DFT results

- CoFe2Ni2Pt3 (Pmm2, orthorhombic): MACE-MPA-0 (machine-learned potential) arithmetic mean of the Voigt and Reuss shear moduli 100.5 GPa, Hill Young's modulus E_H 261.7 GPa
- Al3Cu (Pm-3m, cubic): WC DOS near E_F (about ±0.2 eV) 0.349 states/eV per atom, Fermi-surface average of v_F 12.90 10⁵ m/s
- AlLi3SrTe4 (P-43m, cubic), biaxial ε_∥ = +1%, (001) plane: DFT-LDA calculated minimum direct energy gap 1.435 eV
- Al3GaN4 (Cm, monoclinic), biaxial ε_∥ = -1%, (001) plane: PET-MAD-S 1.6 (machine-learned potential) mean atomic volume 10.5 Å³/atom
- Ni2In-type FeGeNi: GGA-PBE (remark: not the ground state; doubtful: it includes the strain energy of another functional's geometry) E_form -0.13 eV atom⁻¹
- GeSi6Sn (R3m, rhombohedral), biaxial ε_∥ = +2.4%, (0001) plane: B3PW91 (remark: doubtful: the step to a band edge, which was taken from another method's bands, may not hold here) calculated minimum direct energy gap 0.990 eV
- CSi7 (Amm2), -1% uniaxial strain along [010]: GFN1-xTB (tight binding) DOS near E_F (about ±0.2 eV) 0.126 states/eV per atom, E_strain 0.857 meV atom⁻¹, tension-positive uniaxial stress -1.459 GPa
- MgY (P-6m2): GGA-PBEsol mean atomic volume 27.3 Å³/atom; vs experiment: MgY (Pm-3m): volume = 27.37 Å³/atom (diffraction)
- HfSi4Ta2Zr (Pmm2, orthorhombic), biaxial ε_∥ = -1%, (001) plane: r²SCAN DOS near E_F (about ±0.2 eV) 0.458 states/eV per atom, avg. in-plane stress (+ = tension) -1.606 GPa
- HfO6WYb (P4mm, tetragonal): GGA-PBEsol mean atomic volume 13.3 Å³/atom
- Ge2HfO8Si (P-1, triclinic): MACE-MPA-0 (machine-learned potential) (remark: without LO-TO splitting) top zone-centre optical mode 819 cm-1
- Co4FeNi (P3m1, trigonal): GGA-PBEsol mean atomic volume 10.6 Å³/atom
- Al6Cu6Lu (Immm, orthorhombic), biaxial ε_∥ = +0.8%, (001) plane: GGA-PBE DOS near E_F (about ±0.4 eV) 0.279 states/eV per atom, E_strain 1.232 meV atom⁻¹, avg. in-plane stress (+ = tension) 1.855 GPa
- TiFePtNi (Pmmm): r²SCAN+rVV10 (remark: doubtful: it includes the strain energy of another functional's geometry) E_form -0.56 eV atom⁻¹
- MgGe2HfO5 (P3m1): rVV10 mean atomic volume 15.3 Å³/atom
- NiPdZn2 (P4/mmm, tetragonal), +1.6% [110] uniaxial strain: PET-OMat-S (machine-learned potential) E_strain 0.915 meV atom⁻¹, tension-positive uniaxial stress 1.583 GPa